When CaMn2P2 in #164 (non-spin-polarized) is calculated with GGA-PBEsol, the a-axis lattice constant is 3.709 angstrom, the cell length c is 6.638 angstrom, the mass density is 4.450 g/cm³ and the mean NN distance is 2.323 angstrom. We ran revPBE on a two-dimensional crystal of ZrPtS2Se2 and found that its hole eff. mass (directional harmonic avg.) is 0.362 m₀. We ran GGA-PBE on Ni2SiGe2 in #194 and found that its net spin moment is 0.00 μB per atom. We ran GGA-PBE on Sc6Lu2CN in #225 (remark: without LO-TO splitting) and found that its highest-frequency Γ mode without LO–TO splitting is 321 cm⁻¹. When Be2RuPt in #123 (under an applied pressure of 4 GPa) is calculated with GGA-PBEsol, the relative volume change is -1.608 %. We ran r²SCAN on Ru2PtNi in #156 (biaxial ε∥ = -0.5%, (0001) plane) and found that its a-axis lattice constant is 2.695 angstrom, its cell length c is 8.471 angstrom, its mass density is 14.21 g/cm³, its mean NN distance is 2.566 angstrom, its shortest Pt–X distance (X in the first shell) is 2.641 angstrom and its longest Pt–neighbour distance in the first coordination sphere is 2.776 angstrom. When In3Al3N4P2 in Cm (on the lattice of Ga3Al3N4P2) is calculated with vdW-DF-C09, the density of states within about 0.4 eV of the Fermi energy is 0.064 states/eV per atom. We ran GGA-PBEsol on LiBeSb in #186 and found that its a-axis lattice constant is 4.139 angstrom, its cell length c is 6.701 angstrom, its mass density is 4.601 g/cm³ and its mean NN distance is 2.538 angstrom. Experiment gives it a = 4.15, c = 6.74 Å (experimental value quoted from the ICSD). We ran GGA-PBEsol on Li3Pb in #225 (cell parameters taken from Li3Au) and found that its density of states within about 0.2 eV of the Fermi energy is 0.266 states/eV per atom and its mean carrier speed at the Fermi energy is 9.412 10⁵ m/s. When Ni2HgSi in #123 is calculated with PET-OMat-S (machine-learned potential), the volume per atom is 13.5 Å3/atom. When MnCoNi4Al4 in #99 is calculated with GGA-PBE, the E_f is -0.53 eV atom⁻¹. We ran GGA-PBEsol on ScInN2 in P4/mmm (+3% uniaxial strain along [001]) and found that its strain energy is 6.940 meV per atom and its uniaxial tensile stress (negative in compression) is 6.159 GPa. We ran CHGNet 0.3.0+D3(BJ) (machine-learned potential) on RbZn4As3 in P4/mmm and found that its volume per atom is 21.5 Å3/atom. When RbZn4As3 (P4/mmm) is measured, the volume is 22.52 Å³/atom (200 K, diffraction). We ran r²SCAN on Pb3ZrTi2O9 in Pmm2 and found that its low-frequency dielectric constant is 83.5. We ran MACE-MPA-0 (machine-learned potential) on Cd7Sb in #123 and found that its E_f is 0.04 eV atom⁻¹. We ran PBE+U on LiFeP2O7 in #4 and found that its net spin moment is 0.45 μB per atom.